DFT results

tetragonal PdPb$_{2}$ in #140, -3% uniaxial strain along [001] / r²SCAN / mean atomic volume: 23 Å^3/atom; vs measured: unstrained PdPb2 (I4/mcm): volume 22.95 Å³/atom (diffraction)
orthorhombic ordered Mg$_{0.375}$Zn$_{0.625}$O in #38 / vdW-DF2 / mean atomic volume: 14 Å^3/atom
TiSi3O8 in R3m, -3% uniaxial strain along [1-100] / GGA-PBEsol / mean atomic volume: 19 Å^3/atom
orthorhombic InB$_{5}$As$_{6}$ in #38, at 3 GPa / rev-vdW-DF2 / mean atomic volume: 18 Å^3/atom
monoclinic Si$_{3}$CO$_{8}$ in #5 / r²SCAN / mean atomic volume: 12 Å^3/atom
orthorhombic Ba$_{2}$SrTi$_{3}$O$_{9}$ in #38, -0.8% biaxial strain in the (001) plane / PET-OMAD-S (machine-learned potential) / mean atomic volume: 12 Å^3/atom
tetragonal Cu$_{2}$ZnSnO$_{4}$ in #99, at 1.5 GPa / PBE+D3(BJ) / mean atomic volume: 13 Å^3/atom
rhombohedral Cs$_{2}$Ni$_{3}$ZrF$_{12}$ in #166 / PET-OMat-S (machine-learned potential) / mean atomic volume: 17 Å^3/atom
B1 PbS / PET-OMAD-S (machine-learned potential) / mean atomic volume: 26 Å^3/atom; vs measured: volume 25.98 Å³/atom (200 K, diffraction)
IrPt3Ge2Si2 in Pm / GGA-PBE / mean atomic volume: 16 Å^3/atom
HoRu2Ge2 in I4/mmm / r²SCAN / mean atomic volume: 18 Å^3/atom
trigonal Fe$_{2}$PdMn in #156, +2% biaxial strain in the (0001) plane / SevenNet-l3i5 (machine-learned potential) (remark: not the ground state; doubtful: it relaxed to a cell whose proportions differ from the given one's by over 8%) / mean atomic volume: 14 Å^3/atom